Calculated properties

rev-vdW-DF2 gives ordered Zr0.75Ti0.25Te2 in C2/m a formation enthalpy of -0.84 eV atom⁻¹.
DFT-PBEsol predicts that Ga2AlB2As5 in Cm (+0.5% biaxial strain in the (010) plane) has a V/N of 19.0 A^3/atom.
evGW0@r2SCAN predicts that TiP2O6F2 in P-3m1 has a calculated minimum vertical band gap of 5.640 eV.
SevenNet-l3i5 (machine-learned potential) predicts that KScS2 in P63/mmc has a lowest Γ-point phonon frequency excluding acoustic modes (imaginary reported as negative) of 56.32 cm-1.
DFT-PBEsol gives OsAsP in P2/m a hole effective mass (harmonic mean over directions) of 0.303 m₀.
mBEEF predicts that VMoB2 in Amm2 has a V/N of 9.6 A^3/atom.
DFT-PBEsol gives Pb3CdSeTe3 in Cm a calculated VBM–CBM gap of 0.34 eV.
PBEsol+DMFT predicts that ordered Co3Al0.5Ga0.5 in P4/mmm (-0.75% isotropic strain within the (110) plane) has a calculated VBM–CBM gap of 0.00 eV.
rVV10 predicts that C8H8O2Te2 in P-1 (-1% isotropic strain within the (001) plane) has a DOS within ~0.4 eV of E_F of 0.103 states/eV per atom, a strain energy E_s of 0.256 meV/atom and a mean in-plane stress σ_∥ (positive = tensile) of -0.342 GPa.
DFT-PBEsol predicts that Sc5InN6 in P4/mmm (-2% isotropic strain within the (001) plane) has a V/N of 11.1 A^3/atom.
MS-PBEl predicts that ordered Sn0.25Ge0.75S0.5Te0.25Se0.25 in Cm (remark: doubtful: the gap is so narrow that the bands may be crossed or inverted) has a calculated minimum vertical band gap of 0.229 eV.
mBEEF predicts that C15 LaFe2 in Fd-3m has a V/N of 17.4 A^3/atom.
DFT-r2SCAN gives ordered LaCuAs0.75P0.25 in Imm2 a V/N of 21.1 A^3/atom.
DFT-HSE06 predicts that ilmenite-type ZnGeO3 in R-3 (+0.75% shear strain between [0001] and [1-100]) has a calculated minimum vertical band gap of 4.601 eV, a strain energy E_s of 0.045 meV/atom and a shear stress of 0.220 GPa.
optB86b-vdW gives Ru7Al in Fm-3m a formation enthalpy of 0.03 eV atom⁻¹.
DFT-PBEsol predicts that PtNi6Au in P4/mmm has a DOS within ~0.2 eV of E_F of 1.596 states/eV per atom, a spin polarization near the Fermi level of -72.33 % and a maximum site-projected spin moment of 0.618 Bohr magnetons.
MACE-MPA-0 (machine-learned potential) gives ordered Mg0.25Cd0.75Se0.25S0.25Te0.5 in Cm a formation enthalpy of -0.70 eV atom⁻¹.
DFT (LDA) gives MoNb2AlC3 in R3m (remark: doubtful: it includes the strain energy of another functional's geometry) a formation enthalpy of -0.24 eV atom⁻¹.
B1WC gives N in P21 (at 4 GPa) a calculated VBM–CBM gap of 7.94 eV. Experiment gives N2 (Pa-3) an optical gap of 8.5 eV (film, 6 K, VUV absorption).
MACE-MPA-0 (machine-learned potential) predicts that ordered Sn0.5Ge0.5Se in P21/m (remark: doubtful: it includes the strain energy of another functional's geometry) has a relative energy E_rel (reference: P21/c ordering) of 5.150 meV/atom.
MACE-MPA-0 (machine-learned potential) predicts that Cd2Be3O5 in I-4m2 (remark: without LO-TO splitting) has a maximum zone-center phonon frequency (no LO-TO splitting) of 764 cm-1.
PET-OMat-S (machine-learned potential) gives MoCoGaC in P-3m1 (remark: without LO-TO splitting) a maximum zone-center phonon frequency (no LO-TO splitting) of 628 cm-1.
DFT-r2SCAN predicts that Ir3Ni2Cu in P3m1 (fixed Co3Ni2Cu cell) has a DOS within ~0.2 eV of E_F of 0.979 states/eV per atom.
DFT-PBEsol gives NaAgC2N2 in R-3m a V/N of 17.1 A^3/atom. In experiments on NaAgC2N2 (C2/c), the volume is 17.61 Å³/atom (diffraction).
SCAN gives AgAlGeO4 in I-4 (under biaxial strain of +2.4% in the (001) plane, other dimensions fixed) a CBM effective mass of 0.48 m₀.
DFT-PBEsol gives TiCuPt3Al in Amm2 a V/N of 14.4 A^3/atom.
DFT-PBEsol predicts that Mn3CrCoGe3 in P6322 has a DOS within ~0.4 eV of E_F of 0.822 states/eV per atom, a spin polarization near the Fermi level of -26.07 % and a maximum site-projected spin moment of 2.909 Bohr magnetons.
HSE12s gives TaAu in P4/mmm a V/N of 17.3 A^3/atom.
r2SCAN+D3(BJ) gives Kr in P63/mmc a V/N of 46.3 A^3/atom.
RPA@r2SCAN predicts that Ag2Te3 in R-3m has a formation enthalpy of 0.07 eV atom⁻¹.
PET-OMat-S (machine-learned potential) gives BaSrY2O5 in P-1 (-1.5% isotropic strain within the (001) plane) a V/N of 16.8 A^3/atom.
DFT-r2SCAN predicts that LiMnPO in Pmma has a maximum site-projected spin moment of 2.959 Bohr magnetons.